Calculated properties

Calculations on alpha-anhydrous magnesium chloride [R-3m, rhombohedral] with r2SCAN+D4 (remark: without LO-TO splitting) yield a highest Γ-point phonon frequency of 354 cm-1.

Calculations on sapphire (aluminum(III) oxide) (at 15 GPa) with LDA (remark: without LO-TO splitting) yield a highest Γ-point phonon frequency of 819 cm-1. When Al2O3 (corundum, R-3c) at ambient pressure is measured, the highest zone-centre phonon is 751 cm⁻¹ (ceramic, Raman backscattering).

With RPBE, we obtain for Sn2STe [P4/mmm, tetragonal] (at 1 GPa) (remark: without LO-TO splitting) a highest Γ-point phonon frequency of 98 cm-1.

Calculations on Cs2K3NaO2Te [P-4m2, tetragonal] with MACE-MPA-0 (machine-learned potential) (remark: without LO-TO splitting) yield a highest Γ-point phonon frequency of 434 cm-1.